crystal & space group & case & experiment & functional & remark & result \\
\hline
cubic AuCu & Pm-3m & - & - & r2SCAN+SOC & - & DOS within ~0.2 eV of EF 0.296 states/eV per atom; ⟨vF⟩ 10.94 10⁵ m/s \\
WCo8 & I4/mmm & (001) surface, 5.2 Å film & - & HSEsol & - & calculated band gap Eg 0.00 eV \\
orthorhombic MgHg2SSe2 & Cmc21 & (010) slab, 3.6 Å thick & - & r2SCAN+D3(BJ)-ATM & - & ionization energy 5.76 eV \\
tetragonal Ca2MgPt7P3 & I-4m2 & neutral Mg_i, 26-atom supercell, elemental reference states & - & r2SCAN & - & defect formation energy 0.01 eV \\
orthorhombic PbGeSn2Se3Te & Amm2 & - & - & r2SCAN & - & effective mass of electrons 0.25 mₑ \\
orthorhombic TaWMo2 & Immm & - & - & TM & doubtful: it includes the strain energy of another functional's geometry & ΔEf -0.10 eV per atom \\
cubic ScHfRuCo & F-43m & (110) slab, 6.7 Å thick & - & r2SCAN & - & workfunction 4.25 eV \\
monoclinic Ti5Nb3C2N6 & Pm & - & - & TASK & - & DOS within ~0.4 eV of EF 0.364 states/eV per atom \\
rhombohedral SrRu2IrGa4 & R-3m & neutral V_Ir, 32-atom host supercell & - & r2SCAN+SOC & - & DOS within ~0.4 eV of EF 0.503 states/eV per atom \\
tetragonal La5Ga2Sn & I4/mcm & neutral V_La (6-fold site), 32-atom supercell, elemental reference states & - & r2SCAN & - & defect formation energy 1.67 eV \\
KTlSe2 & I4/mcm & Pb substituting for Tl, 1 in 8 & - & HSE06 & - & calculated largest energy gap near the Fermi level 0.997 eV; calculated HOMO-LUMO gap 0.000 eV \\
monoclinic RbSbO2 & C2/c & neutral Cu_i, 32-atom host supercell & - & LDA & - & total magnetization of the cell 1 Bohr magnetons; maximum spin magnetic moment on a single atom 0.379 Bohr magnetons \\
Ti3CuAl2 & P2/m & (001) surface, 20.5 Å film & - & rev-vdW-DF2 & doubtful: it includes the strain energy of another functional's geometry & surface energy 1.94 J/m^2 \\
SrBi2O6 & P-31m & Ge substituting for Bi, 1 in 6 & - & HSE06 & - & total magnetization of the cell 1 Bohr magnetons; maximum spin magnetic moment on a single atom 0.150 Bohr magnetons \\
zircon-type YbVO4 & - & (100) slab, 3.5 Å thick & - & LDA & - & DOS within ~0.2 eV of EF 1.610 states/eV per atom; spin polarization near the Fermi level -98.17 %; maximum spin magnetic moment on a single atom 0.760 Bohr magnetons \\
tetragonal MgRh4Zn2In & P4/mmm & neutral In_Zn (site 2 of 2), 32-atom host supercell & - & r2SCAN+D3(BJ)-ATM & - & DOS within ~0.4 eV of EF 0.427 states/eV per atom \\
orthorhombic Pd6MgIn & Cmmm & - & - & LDA & doubtful: it includes the strain energy of another functional's geometry & energy relative to the composition-weighted average of Pd3In and Pd3Mg in their I4/mmm forms 4.391 meV atom⁻¹ \\
paraelectric BaAl2O4 & - & - & BaAl2O4 (P63): optical gap = 6.5 eV (roughly, at 10 K, by ultraviolet excitation spectroscopy, on a powder) & DD-r2SCANH & - & calculated largest energy gap near the Fermi level 7.235 eV; calculated HOMO-LUMO gap 7.235 eV \\
orthorhombic Ca2PdPtAu2Al4 & Amm2 & - & - & HSE06 & - & DOS within ~0.4 eV of EF 0.407 states/eV per atom; G_VRH 19.70 GPa; Young's modulus (Voigt–Reuss–Hill average) 54.87 GPa; frequency of the highest optical mode at Γ in the computed cell 353.1 cm^-1; Hill-averaged Poisson ratio 0.393; longitudinal wave velocity of the polycrystalline aggregate 3.875 km/s \\
tetragonal Mg5HfAg4 & P4/mmm & neutral V_Ag (12-fold site), 40-atom host supercell & - & r2SCAN & - & DOS within ~0.4 eV of EF 0.443 states/eV per atom \\
Na3Ba3AsSb2 & - & (10-10) film, about 7 Å thick (on the ordered crystal's own axes), with Ca for the outermost Ba & - & PBEsol & - & average nearest-neighbour interatomic distance 3.134 Å; thickness d from the bottommost to the topmost atom 4.872 Å; shortest interatomic distance between a substituted site and the remainder of the film 3.043 Å \\
orthorhombic Hf2N & Pnnm & (001) slab, 4.8 Å thick & - & HISS+SOC & - & workfunction 3.49 eV \\
Y3RhGe3 & P-1 & neutral Ge-on-Rh antisite, 28-atom cell & - & r2SCAN & - & DOS within ~0.4 eV of EF 0.501 states/eV per atom \\
Fe2Pd6Ag & - & (001) film, about 8 Å thick (on the ordered crystal's own axes), with Ni for the outermost Fe & - & PBEsol+SOC & - & net magnetization 0.40 μB/atom \\
YNi2Sb2 & - & (100)-oriented film, film thickness ~9 Å, plane indexed on the ordered lattice, Pd replacing the outermost Ni atoms & - & PBEsol & - & average nearest-neighbour interatomic distance 2.573 Å; thickness d from the bottommost to the topmost atom 7.382 Å; shortest interatomic distance between a substituted site and the remainder of the film 2.570 Å \\
CaMo6S8 & R-3 & P substituting for S (next to 1 Ca and 3 Mo), 1 in 16 & - & r2SCAN & - & substitutional energy 1.92 eV \\
monoclinic MgCoZn12 & C2/m & - & - & SevenNet-l3i5 (machine-learned potential) & without LO-TO splitting & highest phonon wavenumber at q = 0 (without LO–TO splitting) 244 cm^-1 \\
scheelite-type CaMoO4 & I41/a & Na_Ca, 1/8 substitution & - & r2SCAN & - & total magnetization of the cell 0.994 Bohr magnetons; maximum spin magnetic moment on a single atom 0.056 Bohr magnetons \\
cubic CdO2 & Pa-3 & - & - & r2SCAN & - & calculated band gap Eg 1.72 eV \\
monoclinic CdClI & P21/m & 2D slab, 3L & - & HSE06+D3 & - & calculated band gap Eg 3.61 eV \\
monoclinic Y6Zn5Sn & C2/m & - & - & r2SCAN & - & a 8.813 Å; unit-cell parameter b 15.30 Å; c-axis length 5.089 Å \\
orthorhombic TaNb2WSe8 & Imm2 & neutral W_Nb, 24-atom host supercell & - & HSE06+D3(BJ) & doubtful: the cell's symmetry or starting geometry may have kept it from a lower structure & DOS within ~0.4 eV of EF 0.368 states/eV per atom \\